HfFe<sub>2</sub>Al (P4/mmm)
functional: SevenNet-0 (machine-learned potential)
shear modulus (Hill average): 50.35 GPa
Young's modulus (Hill average): 135.0 GPa
elastic constant C11: 245.0 GPa
elastic constant C12: 156.2 GPa
elastic constant C13: 116.9 GPa
elastic constant C33: 128.6 GPa

Co<sub>3</sub>Si(100) slab (I4/mmm), thickness t = 7.1 Å
functional: DFT-PBEsol
mean distance to the nearest neighbour: 2.384 Å
distance between the film's outermost nuclei: 5.319 Å
shortest distance between two atoms: 2.379 Å

Au5Ag4In2 (Pbam), neutral Au-on-In antisite, 44-atom cell, from the pure elements
functional: DFT-r2SCAN
defect formation energy: 0.26 eV

AsP3 (Cm)
functional: HSE06+D3(BJ)
remark: doubtful
theoretical smallest direct gap: 0.659 eV

Y<sub>3</sub>PdCu<sub>2</sub>(110) slab (P4/mmm), thickness t = 9.7 Å
functional: DFT-HSE06
theoretical band gap: 0.00 eV

wurtzite ZnS (P63mc), Re substituting for Zn, 1 in 24
functional: r2SCAN+D3(BJ)
remark: doubtful: the run may have ended in a false, metastable or unconverged electronic or spin state
substitution energy: 5.04 eV

Li<sub>4</sub>RuH<sub>6</sub> (R-3c), neutral O interstitial (O<sub>i</sub>), vs. pure elements, 44 atoms/cell
functional: DFT-HSE06
defect formation energy: -2.36 eV

CsAgRuBrCl<sub>5</sub> (P1)
functional: PET-OMat-S (machine-learned potential)
bulk modulus: 10 GPa

CaCo<sub>2</sub>P<sub>2</sub>(100) slab (P4/nmm), thickness t = 15.4 Å
functional: DFT-PBEsol
surface energy: 1.31 J/m2

Sr<sub>2</sub>InSbO<sub>6</sub> (C2/m)
functional: r2SCAN-L
theoretical widest gap near the Fermi level: 2.199 eV
theoretical gap between filled and empty levels: 2.199 eV
expt.: Sr2InSbO6 (P21/c): optical gap 4.0 eV (roughly, leaving aside a weak absorption at lower energies, at room temperature, by diffuse reflectance, on a powder)

Ta<sub>3</sub>WSe<sub>8</sub> (Cm), neutral Se vacancy (V<sub>Se</sub>) (site 4 of 8), vs. pure elements, 36 atoms/cell
functional: mBEEF
remark: doubtful: it includes the strain energy of another functional's geometry
defect formation energy: 1.85 eV

TaAg (Pm-3m)
functional: DFT-r2SCAN
reflectance at 589 nm: 54.00 %
extinction coefficient at 589 nm: 3.106
refractive index at 193 nm: 2.336

TiZn3 (P63/mmc), (0001) surface, 4.3 Å film
functional: DFT-HSE06
remark: doubtful: it includes the strain energy of another functional's geometry
surface energy: 1.28 J/m2

Ta<sub>2</sub>CrFe<sub>2</sub>Ru (C2/m)
functional: PBEsol+DMFT
largest lasting moment of a d shell in the paramagnet: 0.561 μB
largest instantaneous moment of a d shell: 1.987 μB
mass enhancement of the quasiparticles: 1.441

TiNb<sub>3</sub>C<sub>2</sub>P<sub>2</sub>(11-20) slab (P3m1), thickness t = 6.5 Å
functional: DFT-HSE06
density of states within about 0.2 eV of the Fermi level: 0.411 states/eV per atom

Hf<sub>4</sub>Zn<sub>5</sub>GaAl<sub>6</sub> (Cm), large pair separation
functional: DFT-r2SCAN
remark: doubtful
interaction energy of the pair (negative for attraction): 0.035 eV

Sr<sub>2</sub>LaRh (Cm)
functional: DFT-HSE06
density of states within about 0.4 eV of the Fermi level: 0.672 states/eV per atom

HfPd2Au (P4/mmm), (110) surface, 9.7 Å film
functional: BLYP
density of states within about 0.2 eV of the Fermi level: 0.440 states/eV per atom

η2-AlCu, Ni substitutional on Cu (Ni<sub>Cu</sub>) (site 2 of 3), substitution level 1/15
functional: v2-sregTM
density of states within about 0.4 eV of the Fermi level: 0.208 states/eV per atom

PtGaGe(110) slab (F-43m), thickness t = 10.5 Å
functional: DFT-r2SCAN
surface energy: 1.07 J/m2

MgCd<sub>3</sub>Zn<sub>2</sub>Te<sub>2</sub>Se<sub>4</sub> (Cm)
functional: DFT-HSE06
density: 5.154 g/cm³
mean distance to the nearest neighbour: 2.579 Å
lattice constant a: 16.03 Å
lattice constant b: 4.324 Å
lattice constant c: 10.26 Å
β of the conventional cell: 105.6 °

low cristobalite (SiO<sub>2</sub>), (001) surface plane, thickness t = 12.3 Å
functional: DFT-r2SCAN
surface energy: 2.23 J/m2
expt.: SiO2 (amorphous): mean surface energy 0.259 J/m² (296 K, heat of solution)

TiNb10 (C2/m)
functional: HISS
density of states within about 0.4 eV of the Fermi level: 1.169 states/eV per atom

VCo<sub>4</sub>Ni (C2/m)
functional: DFT-r2SCAN
remark: doubtful
density: 8.698 g/cm³
mean distance to the nearest neighbour: 2.444 Å
lattice constant a: 7.819 Å
lattice constant b: 3.557 Å
lattice constant c: 4.966 Å
β of the conventional cell: 107.3 °